First-principles data

With DFT-r2SCAN, we obtain for Li₂BiNbO₆ in R3̄ (+1% biaxial strain in the (0001) plane) a mean electron mass of 0.65 electron masses.

With MACE-MPA-0 (machine-learned potential), we obtain for SiO₂ in Fddd a volume of 14.0 Å³ per atom. Experiment gives SiO2 (P3221) a volume of 12.56 Å³/atom (diffraction).

Calculations on tetragonal PbTiO3 in P4mm (on the lattice of BaTiO3) with DFT-HSE06 yield a theoretical smallest direct gap of 3.234 eV.

With optB88-vdW, we obtain for Nb₃AsP₂ in C2 a volume of 16.9 Å³ per atom.

With HSE06@PBE, we obtain for CdIn₂Se₄ in I4̄2m (+1.2% biaxial strain in the (001) plane) a theoretical smallest direct gap of 1.468 eV. Experiment gives unstrained CdIn2Se4 (α, P-42m) a smallest direct gap of 1.65 eV (thermoreflectance).

Calculations on 3C-GaP with DFT-PBEsol yield a theoretical smallest direct gap of 1.505 eV. As measured, it has a smallest direct gap of 2.78 eV (zincblende, 300 K, at zone centre).

Calculations on HfZr2Ti2N5 in R3m (+1.5% biaxial strain in the (0001) plane, other dimensions held) with DFT-PBEsol yield a density of states within about 0.2 eV of the Fermi level of 0.391 states/eV per atom and a mean in-plane stress, positive in tension of 8.933 GPa.

Calculations on a 2D slab of VSe₂ (+2.4% biaxial strain in its plane) with DFT-HSE06 (remark: not the ground state) yield a theoretical band gap of 0.00 eV.

Calculations on Ga₂B₂N₃As in Pmm2 (at 2 GPa) with rev-vdW-DF2 yield a longest distance from N to its first shell of neighbours of 1.794 Å and a change in volume of -5.695 %.

With revPBE, we obtain for Sr₂ZrTiO₆ in Fm3̄m (remark: doubtful: it includes the strain energy of another functional's geometry) an energy of formation of -3.02 eV per atom.

Calculations on PtAl2 in P4/mmm with MACE-MPA-0 (machine-learned potential) yield a volume of 17.6 Å³ per atom. In experiments on PtAl2 (Fm-3m), the volume is 17.20 Å³/atom (diffraction).

Calculations on Y₆InGaC₂ in Fm3̄m with PET-MAD-S 1.6 (machine-learned potential) yield a shear modulus (Hill average) of 63.51 GPa, a Young's modulus (Hill average) of 153.6 GPa, an elastic constant C11 of 179.2 GPa, an elastic constant C12 of 42.30 GPa, an elastic constant C44 of 60.41 GPa and a Poisson's ratio (Hill average) of 0.209.

Calculations on Pb2SnTiO6 in Amm2 with MACE-MPA-0 (machine-learned potential) yield a lowest optical phonon at the zone centre (negative if imaginary) of -69.69 cm⁻¹.

With bond-order (force field), we obtain for zinc-blende CdTe (+2% biaxial strain in the (111) plane) a lowest optical phonon at the zone centre (negative if imaginary) of 178.6 cm⁻¹.

Calculations on Mg₃ZnO₄ in Pmm2 (-0.75% biaxial strain in the (010) plane) with HSE06@PBE yield a theoretical smallest direct gap of 4.513 eV.

Calculations on MnCoW₂O₈ in P2 (-1.5% uniaxial strain along [001]) with DFT-PBEsol yield a largest spin moment on one atom of 4.100 μB, an energy relative to the unstrained cell of 1.709 meV/atom and a uniaxial stress, positive in tension of -3.170 GPa.

With PET-OMat-S+D3(BJ) (machine-learned potential), we obtain for NaTaN₂ in R3̄m (+1.5% biaxial strain in the (0001) plane) an energy relative to the unstrained cell of 7.925 meV/atom and a mean in-plane stress, positive in tension of 7.038 GPa.

Calculations on gamma′-Fe₄C (-1.5% uniaxial strain along [111]) with SevenNet-l3i5 (machine-learned potential) yield an energy relative to the unstrained cell of 1.035 meV/atom and a uniaxial stress, positive in tension of -2.035 GPa.

Calculations on LiNbSe₃ in P4mm with MACE-MPA-0 (machine-learned potential) yield an energy of formation of -0.68 eV per atom.

With PBE+D3(BJ), we obtain for Bi2Sb2Se3Te3 in Pm (+4.5% shear strain between [100] and [010]) a mean distance to the nearest neighbour of 2.933 Å, a shortest distance from Te to its first shell of neighbours of 2.962 Å and a longest distance from Te to its first shell of neighbours of 3.235 Å.

With AM05, we obtain for cubic BaZrO3 in Pm-3m (+2% biaxial strain in the (110) plane, other dimensions held) an energy relative to the unstrained cell of 12.85 meV/atom and a mean in-plane stress, positive in tension of 6.822 GPa.

Calculations on InGaAl₂N₄ in P4̄2m (+1% biaxial strain in the (001) plane) with PET-OMAD-S (machine-learned potential) yield a volume of 11.9 Å³ per atom.

Calculations on a 2D slab of WMoS₄ (-0.75% biaxial strain in its plane) with DFT-PBE yield an electron affinity of 3.99 eV.

With DFT-r2SCAN, we obtain for In₄GaAs₂Sb₃ in I4̄m2 a volume of 31.1 Å³ per atom.